DFT results

* Ga2Te5 (I4/m, tetragonal), gallium-site zinc, with 25% zinc: PBEsol computed maximum gap around the Fermi energy 0.593 eV, computed energy gap between occupied and unoccupied states 0.000 eV; vs experimental value: Ga2Te5 (I4/m): smallest direct gap = 1.36 eV (film, optical absorption corrected for scattering)
* Ti3Sn (Pm-3m, cubic), tin-site arsenic, 1/8 substitution: r2SCAN lattice parameter a 4.133 Å, doped-site bond distance d_avg, averaged over the 12 nearest neighbours 2.837 Å, relative change in volume per atom -1.534 %
* HfRhNiZn (I-4m2, tetragonal): PBEsol bulk elastic modulus 186 GPa
* Cs2SnCl4Br2 (I4/mmm), I substituting for Cl, 1 in 16: HSE06 computed maximum gap around the Fermi energy 2.956 eV, computed energy gap between occupied and unoccupied states 2.956 eV
* Mg2Ag3In (Cmmm, orthorhombic), (010) face, 6.9 Å thick layer: PBEsol surface energy σ 0.78 J/m^2
* V2PdCu (P4/mmm), neutral V vacancy, 32-atom cell: HSE06 D(E) averaged from about 0.4 eV below to about 0.4 eV above EF 0.634 states/eV per atom
* Ti12AgZn3 (P4/mmm): HSE06 D(E) averaged from about 0.4 eV below to about 0.4 eV above EF 0.889 states/eV per atom
* Au6Ag5In (Immm, orthorhombic), (001) face, 18.2 Å thick layer: HSE06 D(E) averaged from about 0.2 eV below to about 0.2 eV above EF 0.241 states/eV per atom
* SnGe5 (P1, triclinic), tin-site antimony (site 2 of 2), 1/6 substitution: PBEsol D(E) averaged from about 0.4 eV below to about 0.4 eV above EF 0.152 states/eV per atom
* SrAu4Sb (F-43m, cubic), neutral antimony vacancy defect, 24-atom supercell, referenced to the pure elements: MS1 (remark: doubtful: it includes the strain energy of another functional's geometry) E_form 0.19 eV
* CoNi7Si2Ge2 (Pm, monoclinic): r2SCAN lattice parameter a 5.061 Å, unit cell dimension b 3.700 Å, unit-cell parameter c 7.100 Å
* Ag5Au3O8 (P-1, triclinic): HSE06 (remark: doubtful: it includes the strain energy of another functional's geometry) E_mix (ref. AuO and AgO, both C2/c) 6.244 meV atom⁻¹
* NbFeNiGa (I-4m2), Pt substituting for Fe, 1 in 8: HSE06 energy of substitution -1.70 eV
* Ti5Ge3 (P63/mcm), Cu substituting for Ge, 1 in 12: rev-vdW-DF2 D(E) averaged from about 0.4 eV below to about 0.4 eV above EF 0.786 states/eV per atom
* Au5AgGa2 (I4/mcm, tetragonal), silver-site palladium, 1/4 substitution: r2SCAN lattice parameter a 7.070 Å, unit-cell parameter c 10.99 Å, doped-site bond distance d_avg, averaged over the 10 nearest neighbours 2.839 Å, relative change in volume per atom -0.482 %
* YScAgCu, thin film exposing the (110) face, around 10 angstroms thick, outermost yttrium swapped out for lanthanum: PBEsol WF 2.97 eV